formula & symmetry & case & theory & calculated E_g [eV] & experimental value \\
\hline
Y2CoNiSe6 & R-3, No. 148 & - & r2SCAN meta-GGA & 0.00 & - \\
HfWSe2Te2 & P-6m2, No. 187 & - & HSE06 hybrid DFT & 0.00 & - \\
SrCaNBr & R-3m, No. 166 & in the unit cell of SrCaNI & DD-r²SCANH & 3.68 & - \\
MgZrSiO5 & Cc & - & TASK & 5.99 & - \\
Nb2WCN2 & Amm2, No. 38 & shear strain of +1.5% between the [010] and [001] directions & HSE12+SOC & 0.00 & - \\
Be6S5O & P31m, No. 157 & - & r²SCANh & 4.50 & - \\
BaSrCa2P2O & I4mm, No. 107 & +0.5% axial strain in the [001] direction & HSE06 hybrid DFT & 1.50 & - \\
LaTaO4 & Cmc2_1, No. 36 & - & r2SCAN meta-GGA & 3.88 & - \\
HfSn2S6 & R-3, No. 148 & at 0.5 GPa & optB88-vdW & 0.16 & - \\
Sn2CdS2Se & P3m1, No. 156 & - & HSE06 hybrid DFT & 0.53 & - \\
CdAs2 & I4_122, No. 98 & -0.75% axial strain in the [110] direction & DD-r²SCANH & 0.97 & unstrained CdAs2 (I4122): band gap 1.0 eV (approximate value, crystalline) \\
CdGaAlSe3Te & P1, No. 1 & - & M06 & 2.98 & - \\
Mg2VO3 & C2/m, No. 12 & - & r2SCAN meta-GGA & 1.58 & - \\
Pb3C2Ge & Imm2, No. 44 & - & HSEsol+SOC & 0.00 & - \\
Mo6GaSb & Pm-3 & - & HSE06 hybrid DFT & 0.00 & - \\
brownmillerite-type Sr2In2O5 & - & ε_biax = +1.2% in the (100) plane & DD-PBE0 & 3.11 & - \\
NiCu2Sn4 & C2/m, No. 12 & +2% axial strain in the [001] direction & DFT-LDA & 0.00 & - \\
β-TeO3 & - & - & HSE12 & 3.61 & band gap 3.25 eV (VF3-type rhombohedral (phase I, beta-TeO3), powder) \\
Cd5S4Se & R3m, No. 160 & at 6 GPa & DFT-LDA & 0.71 & - \\
AgGaSe2 & P-4m2, No. 115 & +0.8% axial strain in the [110] direction & HSE12 & 1.24 & unstrained AgGaSe2 (I-42d): band gap 1.8 eV \\
Cu2ZnSnS3Se & P1, No. 1 & uniaxially strained by +2% along [010], zero transverse strain & GW (G0W0 from HSE06) & 0.97 & - \\
V2Al & Cmcm, No. 63 & ε_biax = +1% in the (010) plane & DFT (PBEsol) & 0.00 & - \\
Ba10MgCd & I4/mmm, No. 139 & - & r2SCAN meta-GGA & 0.00 & - \\
NaO2Cl & C2/c & +1% uniaxial strain along [001], other dimensions held & DD-RSH-CAM & 7.32 & - \\